{"compound": "Fe5SiAs", "space_group": "P4/mmm", "method": "PBEsol+SOC", "net magnetic moment [μB per atom]": 1.3}
{"compound": "Rb2CrH5", "space_group": "P4/mmm", "method": "HISS", "remark": "not the ground state", "net magnetic moment [μB per atom]": 0.4}
{"compound": "YCuMnGe2", "space_group": "I-4m2", "method": "r2SCAN+rVV10", "net magnetic moment [μB per atom]": 0.7}
{"compound": "CoNiFe", "space_group": "Imm2", "method": "PBEsol", "net magnetic moment [μB per atom]": 1.6, "lab value": "Fe0.333Co0.333Ni0.333 (alloy, Fm-3m): saturation moment per atom 1.702 μB (5 K, SQUID magnetometry)"}